Simulation summary

With r²SCAN, we obtain for Lu2NiMnO6 [P21/c] a mass density of 8.89 g cm⁻³, an energy above the lowest-energy combination of other phases of -22 meV per atom and a cohesive energy E_c of 6.19 eV atom⁻¹.
With r²SCAN, we obtain for TaBa2TlO6 [Fm-3m] an energy cost of O2 loss of 3.02 eV per molecule and a mass of O2 liberated in step 1 per unit mass of starting material of 2.1 %.
With PBE, we obtain for EuNbO3 [Pm-3m] an atomic volume of 13.3 Å³ per atom. When EuNbO3 (Imma) is measured, the volume is 12.92 Å³/atom (90 K, diffraction).
Calculations on TiRhGe [Pnma] with r²SCAN yield a calculated band gap E_g of 0.00 eV.
With r²SCAN, we obtain for Al7Ni6 [R-3m] an atomic volume of 12.4 Å³ per atom.
Calculations on thallium tantalum selenide [P-43m] with HSE06 yield a calculated band gap E_g of 3.90 eV.
Calculations on CoTiP [Pnma] with r²SCAN yield a calculated band gap E_g of 0.00 eV.
Calculations on Sm2O2Te [I4/mmm] with PBE yield a mass density of 7.38 g cm⁻³ and an energy above the lowest-energy combination of other phases of -132 meV per atom.
Calculations on MoCaBa2O6 [Fm-3m] with r²SCANh yield a formation energy of -2.94 eV atom⁻¹.
Calculations on Sr4LiB3N6 [Im-3m] with PBE0 yield a PBE0 band gap of 3.91 eV.
With HSE06, we obtain for CsGa3 [I-4m2] a calculated minimum direct band gap of 0.72 eV.
Calculations on B4TeSe5 [P1] with HSE06 yield a calculated band gap E_g of 2.34 eV.
With r²SCAN, we obtain for Ti2HfH4 [Fd-3m] a total magnetic moment per atom of 0.00 μ_B/atom.
With r²SCAN, we obtain for TiNa3F8 [Cmcm] (remark: the magnetic order is undecided) a total magnetic moment per atom of 0.00 μ_B/atom.
Calculations on Cu2PtCl6 [Pnnm] with r²SCAN+rVV10 yield a total magnetic moment per atom of 0.00 μ_B/atom.
Calculations on terbium orthoniobate [C2/c] with r²SCAN yield an atomic volume of 12.4 Å³ per atom. Experimentally, it has a volume of 12.99 Å³/atom (296 K, diffraction).
With r²SCAN+rVV10, we obtain for cesium tribromogermanate [Ama2] a mass density of 3.93 g cm⁻³, an energy above the lowest-energy combination of other phases of 31 meV per atom and a cohesive energy E_c of 3.06 eV atom⁻¹.
With r²SCAN, we obtain for Fe2TaVO6 [R3] an atomic volume of 10.7 Å³ per atom.
Calculations on EuCN2 [Pnma] with r²SCAN+rVV10 yield an atomic volume of 15.7 Å³ per atom.
Calculations on YNaCs2Br6 double perovskite with HSE06 yield a calculated minimum direct band gap of 5.51 eV, a mass density of 3.80 g cm⁻³ and an energy above the lowest-energy combination of other phases of -12 meV per atom. Experiment gives YNaCs2Br6 (Fm-3m) a density of 3.9 g/cm³ (Ce-doped).
Calculations on Cu7CoLi4Si4 [P-43m] with r²SCAN yield an atomic volume of 11.4 Å³ per atom.
Calculations on AgLiB2O4 [P1] with r²SCAN+rVV10 yield a formation energy of -2.10 eV atom⁻¹.
With r²SCAN, we obtain for OsVP [Pnma] a modulus of rigidity of 132 GPa and a modulus of elasticity of 333 GPa.
With r²SCAN, we obtain for Ga6Gd [P4/nbm] a formation energy of -0.34 eV atom⁻¹.